Computed values

Calculations on Ca2Co2N3 [C2/m, #12] (at p = 10 GPa) with DFT-r2SCAN yield a total magnetic moment per atom of 0.21 μB/atom.
With DFT-r2SCAN, we obtain for CrAl2Mo2C5 [R3m, #160] a heat of formation of 0.15 eV atom⁻¹.
With DFT-HSE06, we obtain for TaAu2 [P6/mmm, #191] an average volume per atom of 17.0 Å^3/atom.
Calculations on CoNi3 [I4/mmm] with SevenNet-l3i5 (machine-learned potential) yield a stiffness matrix element C44 of 144.9 GPa, a νH of 0.309, a longitudinal wave velocity of the polycrystalline aggregate of 6.430 km s⁻¹, a polycrystalline transverse sound velocity of 3.378 km s⁻¹ and an elastic-constant Debye temperature TD of 508.3 K.
Calculations on C11H7N [P21, #4] with r2SCAN50 yield a calculated minimum direct band gap of 5.781 eV.
With DFT-HSE06, we obtain for ZnSnSe3 [R-3, #148] (remark: doubtful: it relaxed to a cell whose proportions differ from the given one's by over 8%) an electron effective mass m* of 0.13 m_e.
With PET-OMat-S (machine-learned potential), we obtain for Sr5N2Se2 [C2/m] (at 4 GPa) an average volume per atom of 24.9 Å^3/atom.
With PET-OMat-S (machine-learned potential), we obtain for Nb3Mn5Co3Ga [P3m1, #156] a heat of formation of -0.19 eV atom⁻¹.
Calculations on Ni8Zn [I4/mmm, #139] (uniaxially strained by -1% along [110]) with DFT-r2SCAN yield a total magnetic moment per atom of 0.51 μB/atom.
With PET-OMat-S (machine-learned potential), we obtain for WNb5Al2 [P-4m2, #115] a stiffness matrix element C44 of 53.45 GPa, a νH of 0.341, a longitudinal wave velocity of the polycrystalline aggregate of 5.282 km s⁻¹, a polycrystalline transverse sound velocity of 2.593 km s⁻¹ and an elastic-constant Debye temperature TD of 335.2 K.
Calculations on RhCo6Pd [P-6m2, #187] with DFT (LDA) yield a calculated E_gap of 0.00 eV.
Calculations on C28H24N2O4S4 [P-1] (at 1 GPa) with SevenNet-l3i5+D3(BJ) (machine-learned potential) yield an average volume per atom of 9.4 Å^3/atom. When C28H24N2O4S4 (P-1) at ambient pressure is measured, the volume is 10.78 Å³/atom (296 K, diffraction).
With rSCAN, we obtain for BaSrZr2O6 [Imm2, #44] ([100] axis strained by +2%, remaining dimensions unchanged) an electron effective mass m* of 0.69 m_e.
Calculations on Ag2Mo2O7 [P-1] (-1% biaxial strain in the (100) plane) with PET-MAD-S 1.6 (machine-learned potential) yield an average volume per atom of 13.4 Å^3/atom. Experimentally, unstrained Ag2Mo2O7 (P-1) has a volume of 13.36 Å³/atom (diffraction).
With DFT-r2SCAN, we obtain for Ag4WO5 [I4/m, #87] an average volume per atom of 13.8 Å^3/atom.
Calculations on a sheet of MgCl2 (magnesium chloride) (in-plane strain: -0.5%, biaxial) with HSE12s yield an electron effective mass m* of 0.41 m_e.
Calculations on Sc3PtGaAl2SnGe [Ima2, #46] with PET-OMat-S (machine-learned potential) yield a bulk modulus K of 90 GPa.
Calculations on Zr3Rh2Pt [P4/mmm, #123] with PET-OMAD-S (machine-learned potential) yield a lowest q = 0 optical phonon frequency ν_opt (minus sign if imaginary) of 43.31 cm⁻¹.
With DFT-PBEsol, we obtain for KSc2Cl6 [P-31m, #162] an average volume per atom of 27.9 Å^3/atom.
With SevenNet-l3i5 (machine-learned potential), we obtain for VTa2SiC4 [R3m, #160] an average volume per atom of 10.1 Å^3/atom.
With DFT-PBEsol, we obtain for Ta3Co4Cu [Pmmm] a heat of formation of -0.11 eV atom⁻¹.
With rSCAN, we obtain for MnPd [P4/mmm, #123] (uniaxially strained by +1.5% along [001]) a total magnetic moment per atom of 0.00 μB/atom.
Calculations on vacancy-ordered double perovskite Cs2SnBr6 [Fm-3m] with r2SCAN+SOC yield an average volume per atom of 36.8 Å^3/atom.
With DFT-PBEsol, we obtain for Mn2FePtNi4Pd4 [P1, #1] a total magnetic moment per atom of 1.20 μB/atom.